δ′-NbN (space group P63/mmc) | PET-OMat-S (machine-learned potential) | lowest optical phonon at the zone centre (negative if imaginary): 184.0 cm⁻¹
h-BN (space group P63/mmc), +1.5% uniaxial strain along [1-100], other dimensions held | PBE0 | theoretical smallest direct gap: 5.480 eV; vs measured: BN (hexagonal (h-BN), P63/mmc): smallest direct gap 6.4 eV (film, 300 K, photocurrent spectroscopy)
TlPbI3 (thallium lead triiodide) (space group #221) | r2SCAN | mean electron effective mass: 0.17 m_e
V3MoO6 (space group #146) | r2SCAN (remark: doubtful) | volume: 10.3 Å³/atom
In2SbAs (space group #156) | PET-MAD-S 1.6 (machine-learned potential) | volume: 31.6 Å³/atom
Zn3S2Se (space group #156) | PBEsol | theoretical band gap: 1.53 eV
AgCrHfS4 (space group #10), -0.8% uniaxial strain along [100] | HSE03 | theoretical band gap: 0.93 eV
RuNi3Si8 (space group #65), -1% biaxial strain in the (001) plane | PBEsol | volume: 13.3 Å³/atom